Calculated properties

PBE gives α-CdP₂ a net moment of 0.00 μB/atom.
r²SCAN+rVV10 predicts that CsVS₂ [#2] has a calculated least direct gap of 0.60 eV.
r²SCAN+rVV10 predicts that Na₂CdCl₄ [#55] has a volume of 23.0 Å³/atom.
a learned potential, on a structure that the potential relaxed and DFT didn't gives Co₃P₂O₈ [#212] a volume by a learned potential, on a structure that it relaxed and DFT didn't of 9.86 Å³ per atom, a formation energy by a learned potential, on a structure that it relaxed and DFT didn't of -2.026 eV per atom and an energy above rivals by a learned potential, on a structure that it relaxed and DFT didn't of 57 meV per atom. In the lab, Co3P2O8 (P21/c) shows a volume of 12.29 Å³/atom (diffraction).
r2SCAN predicts that RbPb₂Lu₄Te₃ [#166] has a volume of 31.7 Å³/atom.
r2SCAN gives FrBa₂NpO₆ [#2] (spin polarisation off) a volume of 19.1 Å³/atom.
PBE gives BaLaCu₂O₄ [#121] a density of 6.49 g/cm³, an energy above competing phases of 120 meV/atom, a cohesive energy of 5.07 eV/atom and a states at Fermi level of 0.33 per eV per atom.
r²SCAN+D3 gives Na2HfSe3 [C2/m] an energy of formation of -1.56 eV/atom.